How well do first-principles methods describe rock-salt TiN (Fm-3m)?

Lattice constant a
- calculated, PBE0: 4.206 Å
- calculated, revPBE: 4.266 Å
- calculated, LDA: 4.176 Å
- calculated, r²SCAN: 4.24 Å
- calculated, revPBE+D3: 4.185 Å
- calculated, HSE06: 4.204 Å
- calculated, BEEF-vdW: 4.251 Å
- calculated, PBE: 4.248 Å
- calculated, B3LYP: 4.248 Å
- calculated, r2SCANh: 4.22 Å
- calculated, HSE06+D3: 4.16 Å
- calculated, AM05: 4.199 Å
- calculated, HSEsol: 4.18 Å
- calculated, PBEsol: 4.205 Å
- experiment: 4.239 Å (fcc metal lattice, 298 K)
- experiment: 4.238 Å (NaCl type)

Formation energy
- calculated, MS2: -1.848 eV/atom
- calculated, vdW-DF3-opt2: -1.966 eV/atom
- calculated, revPBE+D3: -1.867 eV/atom
- calculated, OFR2: -1.945 eV/atom
- calculated, PBE0: -1.811 eV/atom
- calculated, PET-MAD (a learned potential that was trained on r2SCAN), at its own relaxed structure and not DFT's: -1.963 eV/atom
- calculated, r²SCAN: -1.951 eV/atom
- calculated, rev-vdW-DF2: -1.928 eV/atom
- calculated, HSE06: -1.833 eV/atom
- calculated, LDA: -2.191 eV/atom
- calculated, PBEsol: -1.955 eV/atom
- calculated, PBE: -1.74 eV/atom
- calculated, revPBE: -1.798 eV/atom
- calculated, r2SCAN+D3: -2.019 eV/atom
- experiment: -336.6 kJ/mol, or -1.744 eV/atom (formation enthalpy, face-centred cubic, 298 K)
- experiment: -338 kJ/mol, or -1.75 eV/atom (formation enthalpy, cubic, 298 K)

Bulk modulus
- calculated, AM05: 303.2 GPa
- calculated, PET-OMAD, Reuss's bound at 300 K, on a structure that the potential relaxed and DFT didn't: 264 GPa
- calculated, PBE+rVV10L: 286.9 GPa
- calculated, optPBE-vdW: 273.4 GPa
- calculated, HSE06: 314 GPa
- calculated, PBE0: 316 GPa
- calculated, r²SCAN: 297 GPa
- calculated, PBE: 278.4 GPa
- calculated, PBE+D3: 298 GPa
- calculated, revPBE: 266.9 GPa
- calculated, PET-OMat, Reuss's bound at 300 K, on a structure that the potential relaxed and DFT didn't: 263 GPa
- calculated, B3LYP: 292 GPa
- calculated, SevenNet-l3i5 (machine-learned potential): 290.2 GPa
- calculated, LDA: 322 GPa
- experiment: 292 GPa
- experiment: 270 GPa (polycrystal, 298 K)
- experiment: 282 GPa (powder, radial X-ray diffraction in a diamond-anvil cell at 54.7 degrees)
- experiment: 277 GPa

Density
- calculated, r2SCANh: 5.47 g/cm³
- calculated, LDA: 5.641 g/cm³
- calculated, PBEsol: 5.529 g/cm³
- calculated, MS2: 5.45 g/cm³
- calculated, r2SCAN+rVV10: 5.45 g/cm³
- calculated, revTPSS: 5.43 g/cm³
- calculated, optB86b-vdW: 5.45 g/cm³
- calculated, r²SCAN: 5.42 g/cm³
- calculated, vdW-DF3-opt2: 5.46 g/cm³
- calculated, PBE: 5.362 g/cm³
- experiment: 5.43 g/cm³ (theoretical (fully dense) value)

Longitudinal speed of sound
- calculated, PBE: 9.924 km/s
- calculated, rev-vdW-DF2: 10.05 km/s
- calculated, PET-MAD-S 1.6 (machine-learned potential): 9.208 km/s
- calculated, LDA: 10.37 km/s
- calculated, r2SCAN+D4: 10.3 km/s
- calculated, SevenNet-l3i5 (machine-learned potential): 9.444 km/s
- calculated, r2SCAN+rVV10: 10.28 km/s
- calculated, r²SCAN: 10.22 km/s
- calculated, rSCAN: 10.33 km/s
- calculated, MACE-MPA-0 (machine-learned potential): 9.246 km/s
- calculated, PW91: 9.967 km/s
- calculated, PBEsol: 10.15 km/s
- calculated, optPBE-vdW: 9.86 km/s
- calculated, vdW-DF-cx: 10.1 km/s
- experiment: 9.4 km/s (Brillouin scattering)